Crystal, Space group, Theory, Cell volume per atom [A^3/atom], experimental value
TaAl₇, No. 225, r2SCAN meta-GGA, 16.0, -
Sc₃AgS, No. 62, r2SCAN meta-GGA, 20.5, -
Ca₁₂Fe₃InAl₄Zr₈Si₄O₄₈, No. 5, r2SCAN+U, 12.4, -
ordered Cs₀.₅Na₂.₅As, No. 71, r2SCAN+rVV10, 32.5, -
CaCu6In6, Immm, r2SCAN meta-GGA, 17.5, -
Sr₁₆V₇WO₃₂, No. 123, r2SCAN+U, 13.5, -
SrTeO₄, No. 60, r2SCAN meta-GGA, 15.4, "volume = 15.40 Å³/atom (295 K, diffraction)"
K₃Tl(TeO₃)₂, No. 143, r2SCAN+rVV10, 19.8, -
YSc₂O₄, No. 63, r2SCAN meta-GGA, 11.8, -
MgSnAsP, No. 9, HSE06 hybrid DFT, 26.2, -
Zr₂Pd₉Hg, No. 123, r2SCAN meta-GGA, 16.1, -
Sr2PtTe, Fm-3m, r2SCAN meta-GGA, 29.0, -
BeCdGe2P4, I-4, r2SCAN meta-GGA, 19.9, -
Ce₂Ni₁₂P₇, No. 174, r2SCAN meta-GGA, 12.5, -
NaTlO₂, No. 166, r2SCAN+rVV10, 13.2, -
Mg₂CdZn₂Te₅, No. 5, r2SCAN+rVV10, 31.4, -